formula	symmetry	method	result	lab value
Heusler Ni2TiIn	-	optB88-vdW	μ_spin(Ni) 0.00 Bohr magnetons; μ_spin(Ti) 0.00 Bohr magnetons	-
Heusler Ni2ZrAl	-	BEEF-vdW	μ_spin(Ni) 0.00 Bohr magnetons	-
γ-Ni31Si12	-	AM05	μ_spin(Ni) 0.00 Bohr magnetons	-
BaNiF4	Cmc2_1	revPBE+D3	μ_spin(Ni) 1.60 Bohr magnetons	ordered moment 2 μB (for Ni, roughly, at 4.2 K, by neutron diffraction, on a powder)
CdCl2-type NiCl2	R-3m	r²SCAN+rVV10	μ_spin(Ni) 1.59 Bohr magnetons	ordered moment 2.11 μB (for Ni)
Ni3V2O8	Cmce	DFT-PBE	μ_spin(Ni) 1.49 Bohr magnetons	ordered moment 2.4 μB (single crystal, for Ni, 0.1 K, single-crystal neutron diffraction)
NiSO4	Cmcm	DFT-PBE	μ_spin(Ni) 1.58 Bohr magnetons	ordered moment 2.1 μB (CrVO4 type, for Ni, neutron diffraction)
NiCO3	R-3c	RPBE	μ_spin(Ni) 1.58 Bohr magnetons	ordered moment 1.9 μB (for Ni, at 4.5 K, by neutron diffraction, on a powder)
1T-NiTe2	P-3m1	AM05	μ_spin(Ni) 0.00 Bohr magnetons	-
TaNi3	P2_1/m	DFT-PBE	μ_spin(Ni) 0.00 Bohr magnetons	-
Ni2MnGa	Fm-3m	rev-vdW-DF2	μ_spin(Ni) 0.36 Bohr magnetons; μ_spin(Mn) 3.27 Bohr magnetons	ordered moment 0.24 μB (L2_1, for Ni, extrapolated to 0 K by fit, polarised neutron scattering), ordered moment 3.05 μB (for Mn, 220 K, powder neutron diffraction)
β′-Ni2TiAl	-	hybrid DFT (HSE06)	μ_spin(Ni) 0.21 Bohr magnetons	-
Ni3TeO6	R3	PBE0	μ_spin(Ni) 1.72 Bohr magnetons	ordered moment 2.03 μB (for Ni, neutron powder diffraction)
pyrite-type NiS2	Pa-3	r²SCAN+D4	μ_spin(Ni) 1.29 Bohr magnetons	ordered moment 1.205 μB (for Ni, 1.5 K, time-of-flight neutron powder diffraction)
Heusler Ni2VGa	-	DFT-PBE	μ_spin(Ni) 0.00 Bohr magnetons; μ_spin(V) 0.00 Bohr magnetons	-
wolframite NiWO4	-	BLYP	μ_spin(Ni) 1.52 Bohr magnetons	ordered moment 2.25 μB (single crystal, for Ni, single-crystal neutron diffraction)
Ni2P	P-62m	revPBE	μ_spin(Ni) 0.00 Bohr magnetons	-
olivine LiNiPO4	-	vdW-DF3-opt2	μ_spin(Ni) 1.53 Bohr magnetons	ordered moment 2.2 μB (for Ni, give or take 0.2, at 5 K, by neutron diffraction, on a single crystal)